Calculated properties

DFT-r2SCAN predicts that VCoP2 (Pmc21) has an average volume per atom of 12.3 Å³/atom.

r²SCAN+rVV10 gives B2H6 (P21/c) an average volume per atom of 8.7 Å³/atom. In the lab, it shows a volume of 9.92 Å³/atom (diffraction).

r²SCAN+rVV10 gives MgZrSb2 (P-3m1) an average volume per atom of 25.3 Å³/atom.

r²SCAN+rVV10 predicts that KYBeTe3 (Cmcm) has an average volume per atom of 31.4 Å³/atom.

DFT-r2SCAN predicts that MnRhPt3 (Cmcm) has an average volume per atom of 14.7 Å³/atom.

DFT-r2SCAN predicts that Sc6Zn2In (Immm) has an average volume per atom of 22.1 Å³/atom.

DFT-r2SCAN gives Pd2PtAu (R3m) an average volume per atom of 15.7 Å³/atom.

DFT-r2SCAN predicts that La2Ag2Au3 (Cmcm) has an average volume per atom of 23.8 Å³/atom.